Sc3Cu2Ag3 [P-62m] was studied in r²SCAN, where its C44 equals 36.70 GPa, its Hill-averaged Poisson ratio equals 0.321, its polycrystalline P-wave velocity equals 4.571 km s⁻¹, its transverse wave speed cT in a polycrystalline solid equals 2.347 km s⁻¹ and its Debye temperature derived from elastic moduli equals 298.8 K.
Within GGA-PBEsol, Cr4SiN3 [P6_3/mmc] (remark: not the ground state; doubtful) is found to have a V/N of 9.5 A^3/atom.
Within PET-OMat-S (machine-learned potential), IrBiS [P2_13] (ε = -3.6% along [001], all other strain components zero) is found to have an E_strain of 20.82 meV per atom and a tension-positive uniaxial stress of -9.552 GPa.
Within HSE, Lu2ZnSi [P4/mmm] is found to have a Fermi velocity averaged over the Fermi surface of 5.761 10⁵ m/s.
Hf3TaBi2As2 [P3m1] was studied in HSE, where its V/N equals 21.8 A^3/atom.
ZrIrSi [Pnma] was studied in HSE12s, where its calculated bandgap energy equals 0.00 eV. Experiment gives it a band gap of 0 eV (a metal, no gap).
Zr2HgAl [P4/mmm] was studied in DFT-LDA, where its Debye temperature derived from elastic moduli equals 314.8 K.
Cs3RbK2Sb2 [P3m1] was studied in PBEsol+D3(BJ) (remark: doubtful: the gap is so narrow that the bands may be inverted), where its me* equals 0.13 mₑ.
Zr2Ti2Au [Cmmm] was studied in r²SCAN+SOC (remark: doubtful: it includes the strain energy of another functional's geometry), where its formation energy per atom equals -0.19 eV per atom.
Within vdW-DF2, FrCu3S2 [P-3m1] (remark: doubtful: it relaxed to a cell whose proportions differ from the given one's by over 8%) is found to have a harmonic average of the effective mass of holes over crystal directions of 1.013 mₑ, a Hill-averaged shear modulus GH of 6.10 GPa, a Young's modulus (Voigt–Reuss–Hill average) of 16.05 GPa, a C11 of 24.58 GPa and a C12 of 8.61 GPa.
Within GGA-PBEsol, cadmium hafnate [R-3] (under 6 GPa) is found to have a V/N of 12.4 A^3/atom.
Y4SiO8 [C2/m] was studied in SevenNet-l3i5 (machine-learned potential), where its formation energy per atom equals -3.17 eV per atom.
Within DFT-LDA, C31H19N3 [Cc] is found to have a me* of 5.87 mₑ.
Within PBEsol+SOC, NiPt [Amm2] is found to have a calculated bandgap energy of 0.00 eV. Experimentally, Pt0.5Ni0.5 (alloy, disordered fcc, Fm-3m) has a band gap of 0 eV (a metal, no gap).
Within rev-vdW-DF2, PdO2F2 [P-1] (under 1 GPa) is found to have a calculated bandgap energy of 0.90 eV.
Within r²SCAN, Cu4Co8Sn3Si [R-3m] (at 2 GPa) is found to have an electronic density of states near the Fermi level (within about 0.4 eV) of 0.910 states/eV per atom, an electron spin polarization in an energy window around EF of -52.98 % and a max. atomic spin moment ms of 1.124 Bohr magnetons.